Simulation summary

## BeRuSi (space group I4mm)
r²SCAN results
calculated density: 6.867 g/cm3
⟨dNN⟩: 2.440 Å
unit-cell parameter a: 2.961 Å
cell parameter along the c axis: 7.621 Å
avg. NN distance at the Ru site (10 neighbors): 2.468 Å

## Pd3Pt2Ni3 (space group R3m)
PBEsol results
calculated density: 13.78 g/cm3
⟨dNN⟩: 2.595 Å
unit-cell parameter a: 2.690 Å
cell parameter along the c axis: 51.12 Å
avg. NN distance at the Pd site (12 neighbors): 2.685 Å

## Pb3Zn2S4Se (space group R3m)
PBEsol results
calculated density: 7.219 g/cm3
⟨dNN⟩: 2.703 Å
unit-cell parameter a: 3.915 Å
cell parameter along the c axis: 49.90 Å
avg. NN distance at the Zn site (6 neighbors): 2.643 Å

## BaBi2HfO6 (space group R3)
HSE06 results
calculated density: 8.444 g/cm3
⟨dNN⟩: 2.181 Å
unit-cell parameter a: 6.073 Å
cell parameter along the c axis: 15.33 Å
avg. NN distance at the Ba site (6 neighbors): 2.681 Å

## WSn2S4Se2 (space group P1), ordered, space group Cm
r2SCAN+rVV10 results
calculated density: 5.602 g/cm3
⟨dNN⟩: 2.486 Å

## RbCaVI2Cl4 (space group C2), AFM stacking of FM (001) layers
PBEsol results
calculated density: 3.182 g/cm3
⟨dNN⟩: 2.588 Å

## Pd2AuTe6 (space group P-31c)
r²SCAN results
calculated density: 8.559 g/cm3
⟨dNN⟩: 2.738 Å
unit-cell parameter a: 7.125 Å
cell parameter along the c axis: 10.37 Å

## ordered GeSe0.8Te0.2 (space group I4/mmm)
r²SCAN results
calculated density: 5.789 g/cm3
⟨dNN⟩: 2.765 Å
unit-cell parameter a: 4.031 Å
cell parameter along the c axis: 28.47 Å
avg. NN distance at the Ge site (6 neighbors): 2.850 Å

## TaPd2Cu (space group P4/mmm)
r²SCAN results
calculated density: 12.88 g/cm3
⟨dNN⟩: 2.675 Å
unit-cell parameter a: 2.847 Å
cell parameter along the c axis: 7.272 Å
avg. NN distance at the Pd site (12 neighbors): 2.758 Å

## Heusler Ni2MnSn (space group Fm-3m)
PBEsol results
calculated density: 9.120 g/cm3
⟨dNN⟩: 2.582 Å
unit-cell parameter a: 5.962 Å
avg. NN distance at the Sn site (8 neighbors): 2.582 Å
expt.: a = 6.06 Å (diffraction)

## Hf2O (space group P-3m1)
r²SCAN results
calculated density: 13.62 g/cm3
unit-cell parameter a: 3.197 Å

## C7H5BrO2 (space group P21)
HSE06+D3 results
calculated density: 1.968 g/cm3
⟨dNN⟩: 1.184 Å
unit-cell parameter a: 4.030 Å
cell length b: 6.039 Å
cell parameter along the c axis: 13.96 Å
lattice parameter β (conventional cell): 92.96 °

## Zr15Ru (space group Pm-3m)
r²SCAN results
calculated density: 6.798 g/cm3
⟨dNN⟩: 2.955 Å
unit-cell parameter a: 7.107 Å
average Zr-site bond length (first coordination sphere): 3.231 Å

## WTeO6 (space group P4/mmm)
r²SCAN results
calculated density: 6.268 g/cm3
⟨dNN⟩: 1.886 Å
unit-cell parameter a: 3.782 Å
cell parameter along the c axis: 7.547 Å
avg. NN distance at the Te site (5 neighbors): 1.886 Å

## V3TeSe5 (space group Cm)
r2SCAN+D3(BJ) results
remark: doubtful: a missing or small moment may come from starting with too little spin, or none
calculated density: 6.140 g/cm3
⟨dNN⟩: 2.435 Å
unit-cell parameter a: 13.48 Å
cell length b: 3.362 Å
cell parameter along the c axis: 8.576 Å
average V-site bond length (first coordination sphere): 2.496 Å

## PrRhNiGeSb (space group P4/nmm)
PBEsol results
calculated density: 9.125 g/cm3
⟨dNN⟩: 2.591 Å
unit-cell parameter a: 4.228 Å
cell parameter along the c axis: 10.12 Å
avg. NN distance at the Ge site (4 neighbors): 2.372 Å

## NiSbSe4 (space group C2/m)
rVV10 results
calculated density: 5.893 g/cm3
⟨dNN⟩: 2.534 Å
unit-cell parameter a: 11.34 Å
cell length b: 3.795 Å
cell parameter along the c axis: 6.585 Å
lattice parameter β (conventional cell): 99.13 °

## SrCaPt6In4 (space group P6/mmm)
r²SCAN results
calculated density: 11.79 g/cm3
⟨dNN⟩: 2.815 Å
unit-cell parameter a: 5.782 Å
cell parameter along the c axis: 8.553 Å
avg. NN distance at the In site (6 neighbors): 2.713 Å

## Ru7Al (space group Fm-3m)
r²SCAN results
calculated density: 11.18 g/cm3
⟨dNN⟩: 2.682 Å
unit-cell parameter a: 7.586 Å
avg. NN distance at the Ru site (12 neighbors): 2.682 Å

## Cs2Zn2SbP (space group Pmma)
r²SCAN results
calculated density: 4.685 g/cm3
⟨dNN⟩: 2.895 Å

## TlIF6 (space group R-3m)
r²SCAN results
calculated density: 5.107 g/cm3
⟨dNN⟩: 2.138 Å
unit-cell parameter a: 5.643 Å
cell parameter along the c axis: 15.75 Å
avg. NN distance at the Tl site (12 neighbors): 3.174 Å

## Y2PbC (space group P63/mmc)
r²SCAN results
calculated density: 7.176 g/cm3
⟨dNN⟩: 2.716 Å
unit-cell parameter a: 3.655 Å
cell parameter along the c axis: 15.88 Å
avg. NN distance at the Pb site (12 neighbors): 3.517 Å

## Pb2OPo (space group P4/nmm)
r²SCAN results
calculated density: 9.448 g/cm3
⟨dNN⟩: 2.627 Å
unit-cell parameter a: 4.796 Å
cell parameter along the c axis: 9.769 Å
average Pb-site bond length (first coordination sphere): 2.492 Å

## CrFe5Cu2 (space group I4/mmm)
r²SCAN results
remark: doubtful
calculated density: 7.906 g/cm3
⟨dNN⟩: 2.498 Å
unit-cell parameter a: 3.533 Å
cell parameter along the c axis: 15.42 Å
avg. NN distance at the Fe site (12 neighbors): 2.580 Å